{"compound": "MgZrSb", "space_group": "I4/mmm", "system": "(001) facet, film 22.1 angstroms in thickness", "method": "MS-B86bl", "density of electronic states g(E) within roughly 0.2 eV on either side of the Fermi level [states/eV per atom]": 0.486}
{"compound": "CaC6", "space_group": "P63/mmc", "system": "Zr substituting for Ca, 1 in 8", "method": "MS-B86bl", "density of electronic states g(E) within roughly 0.4 eV on either side of the Fermi level [states/eV per atom]": 0.178}
{"compound": "SrMg2InGe", "space_group": "I4mm", "method": "HSEsol", "density of electronic states g(E) within roughly 0.2 eV on either side of the Fermi level [states/eV per atom]": 0.222}
{"compound": "CaZn", "space_group": "Pm-3m", "system": "(110) facet, film 10.2 angstroms in thickness", "method": "DFT (r2SCAN)", "mean nearest-neighbour (NN) spacing [Å]": 3.024, "distance between the top and bottom atomic planes of the slab [Å]": 7.980, "shortest nearest-neighbor distance [Å]": 3.007}
{"compound": "Ir3B2", "space_group": "Fdd2", "system": "(010) surface, 12.0 Å film", "method": "r²SCAN+SOC", "density of electronic states g(E) within roughly 0.2 eV on either side of the Fermi level [states/eV per atom]": 0.590}
{"compound": "K2GeF6", "space_group": "P-3m1", "lab value": "a = 5.62, c = 4.65 Å (Debye-Scherrer X-ray powder diffraction), density 3.32 g/cm³", "method": "DFT (PBEsol)", "unit-cell parameter a [Å]": 5.629, "c-axis lattice parameter [Å]": 4.645, "density [g/cm³]": 3.450, "mean nearest-neighbour (NN) spacing [Å]": 2.046, "average distance from K to its 12 nearest neighbors [Å]": 2.872}
{"compound": "Ca4LaSe5", "space_group": "I4/mmm", "system": "neutral Se-site vacancy (VSe) (next to 6 Ca), 30-site supercell, all Δμ = 0 relative to the elemental phases", "method": "vdW-DF3-opt2", "remark": "doubtful: it includes the strain energy of another functional's geometry", "defect formation energy [eV]": 4.80}
{"compound": "Ti6N5", "space_group": "C2/m", "system": "neutral N interstitial, 33-atom cell, N-rich", "method": "SCAN", "remark": "doubtful: it includes the strain energy of another functional's geometry", "defect formation energy [eV]": -2.87}